DFT results

1. tin(IV) selenide, sheet: LDA electron affinity 5.45 eV
2. 2H-barium manganite in P63/mmc, No. 194: PBE+U (remark: not the ground state) net spin moment 0.60 μ_B/atom
3. AgCu3Ni2Al2 in Pmm2, No. 25: LDA (remark: doubtful: it includes the strain energy of another functional's geometry) E_f -0.20 eV per atom
4. ThAg2 in P6/mmm: PBEsol atomic volume 22.0 Å^3/atom; vs measured: volume 22.65 Å³/atom (diffraction)
5. GeSi2C3 in P63mc: SCAN E_f -0.08 eV per atom
6. WSTe, sheet, bilayer, parallel stacking, S over W: PBE+D3(BJ) binding energy per unit area between the two layers 0.603 J/m^2
7. MoWGe2Si2 in Amm2, No. 38, (1+1) SL: r2SCAN near-Fermi-level density of states (DOS, window half-width ≈ 0.4 eV) 0.143 states/eV per atom
8. InGaAlAs2Sb in Pmm2, No. 25, (1+1) SL: PET-OMat-S (machine-learned potential) VRH shear modulus G 28.92 GPa, aggregate Young's modulus Y (VRH) 73.17 GPa
9. RuPd in R-3m, No. 166, (2+2) SL: PBE atomic volume 14.5 Å^3/atom
10. H2Cd2O2BrCl in P3m1, No. 156, (1+1) SL: PBEsol conduction-band effective mass 0.27 mₑ
11. Cd3ZnS2Te2 in Pm, No. 6: HSE06@PBE calculated band gap Eg 0.93 eV
12. In2AlGaN2As2 in Pmm2, No. 25, (1+1) SL: LAK calculated band gap Eg 0.00 eV
13. RuPtNi2Si4 in Pm, No. 6, (1+1) SL: PBE atomic volume 13.4 Å^3/atom
14. Zr2GeSiO8 in I-4, No. 82: MACE-MPA-0 (machine-learned potential) atomic volume 10.6 Å^3/atom
15. AgAuCuIn in Pmm2, No. 25, (1+1) SL: PBE E_f 0.00 eV per atom
16. ordered Mo3Si0.5Ge0.5 in F4132, No. 210, (2+2) SL: LDA E_f -0.29 eV per atom